## TiZn3 (P6_3/mmc)
PBEsol results
volume: 14.2 Å³ per atom
experiment: TiZn3 (Pm-3m): volume = 15.20 Å³/atom (diffraction)

## SrH4N2 (I41/amd)
SevenNet-0 (machine-learned potential) results
volume: 12.4 Å³ per atom
experiment: volume = 11.58 Å³/atom (diffraction)

## NiAs-type BaO
rigid-ion Morse (force field) results
volume: 20.9 Å³ per atom

## Ir4Ni5 (I4/mmm)
r2SCAN+rVV10 results
volume: 12.1 Å³ per atom

## TaIr2Co (Ama2)
HSE06 results
volume: 13.8 Å³ per atom

## La6Mn2InGaS14 (P3)
HSE06 results
remark: not the ground state
volume: 23.5 Å³ per atom

## LaZnAl (C2/m)
MACE-MPA-0 (machine-learned potential) results
volume: 23.5 Å³ per atom

## TiTaO4 (P2/c)
r2SCAN+rVV10 results
volume: 11.1 Å³ per atom

## FeZn3 (I4/mmm)
PET-OMat-S (machine-learned potential) results
volume: 13.4 Å³ per atom

## Zr2TaMoC4 (R3m)
PBEsol results
volume: 11.5 Å³ per atom

## TeOSe (P2_1/m)
HSE06+D3 results
volume: 21.4 Å³ per atom

## Sc4PdZnGa2 (R-3m)
r2SCAN+D3(BJ)-ATM results
volume: 18.2 Å³ per atom

## AlSiP3 (Pnma)
PBEsol results
volume: 17.5 Å³ per atom
experiment: volume = 17.61 Å³/atom (diffraction)

## YbTl3 (Pm-3m)
SevenNet-l3i5 (machine-learned potential) results
volume: 28.5 Å³ per atom

## Sc3Mn2IrSnGe2 (Amm2)
r2SCAN results
volume: 18.1 Å³ per atom

## TaRhSi (Pnma)
PBEsol results
volume: 14.3 Å³ per atom
experiment: volume = 14.51 Å³/atom (diffraction)

## CoPdGe2Si2 (R3m)
MACE-MPA-0 (machine-learned potential) results
volume: 15.6 Å³ per atom

## Au8Sn (I4/mmm)
r2SCAN+SOC results
volume: 17.9 Å³ per atom

## CaYSe2F (P4/nmm)
r2SCAN results
volume: 22.8 Å³ per atom

## Br2ICl (C2/m)
PET-MAD-S 1.6+D3(BJ) (machine-learned potential) results
volume: 32.5 Å³ per atom

## Re3Ru (Imm2)
PBEsol results
volume: 14.2 Å³ per atom

## Cs2CaICl3 (Immm)
HSE06 results
volume: 42.0 Å³ per atom

## chalcopyrite CdSiAs2
LDA results
volume: 23.4 Å³ per atom

## Co5Ag3 (Cmmm)
N12 results
volume: 13.0 Å³ per atom

## Ba2CuZn (Amm2)
MACE-MPA-0 (machine-learned potential) results
volume: 34.4 Å³ per atom

## Ag7Cu2 (C2/m)
PBEsol results
volume: 15.5 Å³ per atom

## SnAt2 (C2/m)
r2SCAN+rVV10 results
volume: 42.9 Å³ per atom

## Sn3GeO8 (Immm)
rigid-ion Morse (force field) results
volume: 11.3 Å³ per atom

## Ca4Ag2AuBi (R-3m)
r2SCAN results
volume: 26.0 Å³ per atom

## Po6Bi4As2Se3 (C2/m)
PET-MAD-S 1.6+D3(BJ) (machine-learned potential) results
volume: 32.5 Å³ per atom

## Mg2Ni10AsP3 (C2)
r2SCAN results
volume: 12.4 Å³ per atom

## Sn3Ge5C2 (Imm2)
rev-vdW-DF2 results
volume: 22.2 Å³ per atom